DFT results

crystal	symmetry	case	method	result	observed
InBrI2	P-1	at 4 GPa	HSE06+D3	calculated smallest direct gap 1.895 eV	-
bismuth sesquioxide	R3m, no. 160	-	rVV10	calculated smallest direct gap 2.392 eV	Bi2O3 (β, tetragonal, P-421c): band gap 2.58 eV
ordered Al0.8In0.2P0.4Sb0.6	Imm2, no. 44	uniaxial strain ∥ [001]: +0.75%	WC	calculated smallest direct gap 0.753 eV	-
Bi2CaSr2	Cmc21, no. 36	-	B3LYP	calculated smallest direct gap 1.269 eV	-
AlSeCl	Pmmn	at 0.5 GPa	GLLB-SC	calculated smallest direct gap 2.763 eV	-
silicon(IV) chloride	I-43m, no. 217	pressure: 1 GPa	HSE06+D3	calculated smallest direct gap 7.497 eV; hole mass (harmonic mean over directions) 1.818 m_e; median energy of the optical transitions 12.02 eV	-
trigonal Se	P3121	-	HSE06@PBE	calculated smallest direct gap 1.692 eV	smallest direct gap 1.95 eV (at an unstated temperature)
strontium monoaluminate	Ama2, no. 40	-	DFT (r2SCAN)	calculated smallest direct gap 4.500 eV	SrAl2O4 (P21): optical gap 6.5 eV (onset of fundamental absorption in VUV spectra)
ZrSrSeO6	P312, no. 149	with the lattice vectors of SrZrTeO6	DFT (LDA)	calculated smallest direct gap 1.840 eV	-
BiZnPTe	R-3m	on the lattice of YZnPTe	HSE06+D3(BJ)	calculated smallest direct gap 0.869 eV	-
ordered Hf0.8Zr0.2S2	P-3m1, no. 164	-	PBE0-1/3	calculated smallest direct gap 3.669 eV	-
zinc tin trioxide	I4/mcm, no. 140	-	M06-2X	calculated smallest direct gap 5.506 eV	ZnSnO3 (R-3): optical gap 3.7 eV (at an unstated temperature, by optical absorption)